Simulation summary

When Ba2V3F12 (P-1) is calculated with hybrid DFT (HSE06), the optical permittivity ε_opt is 3.62, the index of refraction (n) is 1.90, the birefringence magnitude is 0.889, the normal-incidence reflectivity from ε∞ is 0.097 and the clamped-ion polarisability is 26.1 Å³ per formula unit. When zircon ThGeO4 is calculated with DFT (r2SCAN), the calculated smallest same-k valence-to-conduction gap with SOC is 4.67 eV. We ran HSE06 + spin-orbit coupling on positive charge carriers (holes) in MgTa2S4 (No. 44) and found that its peak τ-scaled power factor σS²/τ at room temperature under the constraint abs(S) ≥ 100 μV K⁻¹ is 3.4 ×10¹⁰ W/(m K² s), its peak τ-scaled power factor σS²/τ at 600 K under the constraint abs(S) ≥ 100 μV K⁻¹ is 14 ×10¹⁰ W/(m K² s) and its peak τ-scaled power factor σS²/τ at 900 K under the constraint abs(S) ≥ 100 μV K⁻¹ is 31 ×10¹⁰ W/(m K² s). We ran r2SCAN and r2SCAN+rVV10 on ordered Ba0.5Sr0.5Te0.5S0.5 (No. 160) (remark: signs depend on the cell's orientation) and found that its ionic part of the EO coefficient r51 is 0.28 pm/V, its ionic part of the EO coefficient r13 is 0.23 pm/V, its ionic part of the EO coefficient r22 is 0.04 pm/V and its ionic part of the EO coefficient r33 is 0.52 pm/V. We ran DFT (r2SCAN) on Ba2ScGaO5 (No. 74) (calculated at 600 K) and found that its third- to second-order force ratio F3/F2 in percent at classical thermal displacements is 24, its four-phonon percentage of the total scattering rate of heat-carrying phonons is 22 and its wave-like tunneling share of κL in percent is 33. We ran DFT (r2SCAN) on Li4RhH4 (No. 87) and found that its mean atomic volume is 8.8 Å3/atom. When Li4RhH4 (I4/m) is measured, the volume is 9.18 Å³/atom (diffraction). When holes in MgZnO2 (R-3m) is calculated with r2SCAN + spin-orbit coupling, the thermopower at 600 K for a doping level of 1e+18 cm⁻³ is 867 μV/K, the thermopower at 600 K for a doping level of 1e+19 cm⁻³ is 669 μV/K, the thermopower at 600 K for a doping level of 1e+20 cm⁻³ is 472 μV/K and the thermopower at 600 K for a doping level of 1e+21 cm⁻³ is 284 μV/K. When TiV2O6 (No. 8) is calculated with r2SCAN+U and HSE06 (remark: signs depend on the cell's orientation), the piezoelectric tensor component e31 is -0.55 C/m2, the piezoelectric tensor component e32 is -0.61 C/m2, the piezoelectric tensor component e33 is -1.82 C/m2 and the piezoelectric tensor component e35 is -0.48 C/m2. We ran DFT (r2SCAN) on Zn3BeSe4 (No. 121) (calculated at 600 K) and found that its ω at 50% κph accumulation (100 nm grains) is 57 cm^-1 and its ω at 90% κph accumulation (100 nm grains) is 120 cm^-1. When Pd3Bi2S2 (I213) is calculated with PBEsol + spin-orbit coupling, the vF,rms is 0.46 ×10⁶ m/s, the ħω_ln is 8.1 meV, the α²F(ω)/ω-weighted RMS phonon energy is 13 meV, the Eliashberg function moment 2∫ω α²F(ω) dω is 64 meV², the phonon energy at which the cumulative electron-phonon coupling λ(ω) reaches half its total is 7.4 meV and the maximum phonon energy is 40 meV. We ran DFT (r2SCAN) on GeSiS4 (I-4) (at 600 K) and found that its ω at 50% κph accumulation (100 nm grains) is 67 cm^-1 and its ω at 90% κph accumulation (100 nm grains) is 143 cm^-1. We ran DFT (r2SCAN) on Ta8CN7 (No. 225) (remark: has imaginary modes) and found that its min. phonon freq. (imag. as negative) is -224 cm^-1 and its max. phonon frequency is 717 cm^-1. When positive charge carriers (holes) in ScAlF6 (No. 225) is calculated with r2SCAN + spin-orbit coupling, the thermopower at 900 K for a doping level of 1e+18 cm⁻³ is 896 μV/K, the thermopower at 900 K for a doping level of 1e+19 cm⁻³ is 698 μV/K, the thermopower at 900 K for a doping level of 1e+20 cm⁻³ is 499 μV/K and the thermopower at 900 K for a doping level of 1e+21 cm⁻³ is 300 μV/K. When BaHf2O5 (No. 12) is calculated with DFT (r2SCAN), the average on-site harmonic force constant for barium is 91 N/m, the average on-site harmonic force constant for hafnium is 411 N/m and the average on-site harmonic force constant for oxygen is 196 N/m. We ran hybrid DFT (HSE06) on positive charge carriers (holes) in PrAuGe (No. 186) and found that its thermopower at 600 K for a doping level of 1e+18 cm⁻³ is -13 μV/K, its thermopower at 600 K for a doping level of 1e+19 cm⁻³ is -13 μV/K, its thermopower at 600 K for a doping level of 1e+20 cm⁻³ is -11 μV/K and its thermopower at 600 K for a doping level of 1e+21 cm⁻³ is 16 μV/K. When ScGaO3 (No. 148) is calculated with DFT (r2SCAN) (remark: without LO-TO splitting), the highest Γ-point phonon frequency is 678 cm^-1. We ran DFT (r2SCAN) on LiHF2 (No. 166) (remark: without LO-TO splitting) and found that its highest Γ-point phonon frequency is 1518 cm^-1. When normal spinel MgIn2O4 is calculated with DFT (r2SCAN), the εs is 8.9. We ran r2SCAN+rVV10 on Ca3Te2Se (No. 71) (calculated at 600 K) and found that its lattice thermal conductivity along the a axis is 3.1 W/mK, its b-direction phonon thermal conductivity kph is 3.8 W/mK and its lattice thermal conductivity κl in the c direction is 3.0 W/mK. We ran DFT (r2SCAN) on Ti3SnO8 (No. 3) and found that its Ti root mean square displacement (1D RMSD) at 0 K is 0.039 Å, its Sn root mean square displacement (1D RMSD) at 0 K is 0.030 Å and its O root mean square displacement (1D RMSD) at 0 K is 0.053 Å. When Ge7Si9 (P1) is calculated with r2SCAN + spin-orbit coupling (remark: The undoped crystal's own electrons and holes change the coefficient by 10 μV/K or more up to 10¹⁹ per cm³ at 900 K, and the second set's often at heavier doping and lower temperature too. Those values hang on the gap, and on giving electrons and holes the same relaxation time. r2SCAN usually makes a gap too narrow. HSE06 gives these bands a gap of 1.00 eV), the intrinsic conductivity normalised by the relaxation time τ at 600 K is 0.012 ×10¹⁸ per Ω m s and the intrinsic conductivity normalised by the relaxation time τ at 900 K is 0.22 ×10¹⁸ per Ω m s. When Ca3Si2P4 (P21/c) is calculated with r2SCAN + spin-orbit coupling (remark: The undoped crystal's own electrons and holes change the coefficient by 10 μV/K or more up to 10¹⁸ per cm³ at 900 K, and the second set's often at heavier doping and lower temperature too. Those values hang on the gap, and on giving electrons and holes the same relaxation time. r2SCAN usually makes a gap too narrow. HSE06 gives these bands a gap of 1.52 eV), the thermoelectric power of the undoped crystal at 600 K with density-of-states scattering is 216 μV/K and the thermoelectric power of the undoped crystal at 900 K with density-of-states scattering is 44 μV/K. When Ni2Sc2O7 (Fd-3m) is calculated with r2SCAN+U, the average ħω_LO is 50 meV. We ran hybrid DFT (HSE06) on BeO (No. 216) and found that its optical permittivity ε_opt is 2.94, its index of refraction (n) is 1.72, its birefringence magnitude is 0.000, its normal-incidence reflectivity from ε∞ is 0.069 and its clamped-ion polarisability is 1.28 Å³ per formula unit. As measured, BeO (P63mc) has a refractive index of 1.716 (powder, fired at 1300 C) and a size of the birefringence of 0.014 (single crystal). As measured, BeO (wurtzite, P63mc) has an electronic permittivity of 3. We ran DFT (r2SCAN) on YMoB4 (No. 55) (calculated at 300 K) and found that its heat-carrier mean free path (median) is 210 nm, its median velocity of the phonons responsible for heat conduction is 5.0 km/s and its median τph (heat carriers) is 46 ps. We ran r2SCAN and r2SCAN+rVV10 on BaAg2SnSe3S (No. 1) and found that its highest polar LO phonon frequency is 352 cm^-1. When ZrVO4 (No. 12) (calculated at 300 K) is calculated with r2SCAN+U, the heat-carrier mean free path (median) is 34 nm, the median velocity of the phonons responsible for heat conduction is 3.2 km/s and the median τph (heat carriers) is 8.3 ps. When RbHo2Cu3S5 (No. 63) is calculated with DFT (r2SCAN), the strongest IR peak position is 210 cm^-1, the infrared intensity IIR of the strongest IR-active phonon is 812 km/mol, the combined IR intensity of all vibrational modes is 3170 km/mol and the highest polar LO phonon frequency is 349 cm^-1. We ran r2SCAN + spin-orbit coupling on ordered AgSn0.5Ge0.5S2 (No. 31) and found that its intrinsic carrier concentration at 900 K is 6.5e+15 cm^-3. We ran r2SCAN+U on Ca2W3O8 (No. 8) and found that its maximum squared thickness-shear coupling factor is 6.1 %, its maximum e31,f is 0.79 C/m2 and its highest figure of merit for piezoelectric energy harvesting is 6.0 GPa. We ran HSE06 + spin-orbit coupling on PtSnTe (No. 29) and found that its intrinsic c-axis conductivity normalised by the relaxation time τ at room temperature is 0.059 ×10¹⁸ per Ω m s, its intrinsic c-axis conductivity normalised by the relaxation time τ at 600 K is 1.0 ×10¹⁸ per Ω m s and its intrinsic c-axis conductivity normalised by the relaxation time τ at 900 K is 3.5 ×10¹⁸ per Ω m s. We ran r2SCAN + spin-orbit coupling on holes in LaF3 (P-3c1) and found that its thermopower at 900 K for a doping level of 1e+18 cm⁻³ is 829 μV/K, its thermopower at 900 K for a doping level of 1e+19 cm⁻³ is 631 μV/K, its thermopower at 900 K for a doping level of 1e+20 cm⁻³ is 433 μV/K and its thermopower at 900 K for a doping level of 1e+21 cm⁻³ is 240 μV/K.